{"compound": "Cu", "space_group": "Im-3m", "method": "PBE+D3", "average volume per atom [Å³/atom]": 11.3, "experiment": "Cu (Fm-3m): volume = 11.81 Å³/atom (diffraction)"}
{"compound": "orthorhombic WAg", "space_group": "Cmmm", "method": "PBEsol", "average volume per atom [Å³/atom]": 16.1}
{"compound": "orthorhombic Lu₃TaO₇", "space_group": "Cmmm", "method": "PBE", "average volume per atom [Å³/atom]": 13.0}
{"compound": "ZrHf3O8", "space_group": "Cm", "method": "PBEsol", "average volume per atom [Å³/atom]": 14.2}
{"compound": "CuAu-ordered InGaP₂", "space_group": "P-4m2", "system": "(001) plane strained biaxially by +2%", "method": "PBE", "average volume per atom [Å³/atom]": 24.0}
{"compound": "tetragonal RhNiAl₂", "space_group": "P4/mmm", "system": "(001) plane strained biaxially by -1.2%", "method": "PBEsol", "average volume per atom [Å³/atom]": 12.4}
{"compound": "orthorhombic AsNbO₄", "space_group": "Cmmm", "method": "PBEsol", "average volume per atom [Å³/atom]": 11.9}
{"compound": "rhombohedral Nb₅Mo₃", "space_group": "R32", "method": "AM05", "average volume per atom [Å³/atom]": 17.0}
{"compound": "monoclinic WMoO₆", "space_group": "P2₁", "system": "[010] axis strained uniaxially by -2.25%", "method": "PBEsol", "average volume per atom [Å³/atom]": 13.6}
{"compound": "trigonal Hg₂STe", "space_group": "P3m1", "system": "[0001] axis strained uniaxially by +2%", "method": "PET-OMat-S (machine-learned potential)", "average volume per atom [Å³/atom]": 32.2}
{"compound": "rhombohedral La₂Ni₁₇B₃", "space_group": "R-3m", "method": "PBE", "average volume per atom [Å³/atom]": 12.3}
{"compound": "monoclinic LiVS₂", "space_group": "C2/m", "method": "PBEsol", "average volume per atom [Å³/atom]": 14.5, "experiment": "LiVS2 (P-3m1): volume = 15.19 Å³/atom (diffraction)"}